First-principles data

PBE0 gives zero-dimensional perovskite Cs4PbBr6 (R-3c) a calculated Eg^dir of 5.49 eV. When it is measured, the optical gap is 3.9 eV (Pb2+ A-band transition energy).